Simulation summary

With r2SCAN+rVV10, averaged at 300 K, we obtain for CsYTe2 in P3m1, trigonal a mean hole mass of 0.66 mₑ.
As measured, AuPb2 (I4/mcm) has a volume of 25.13 Å³/atom (diffraction). With DFT-r2SCAN, we obtain for AuPb2 in I4/mcm a volume of 26.2 Å³/atom.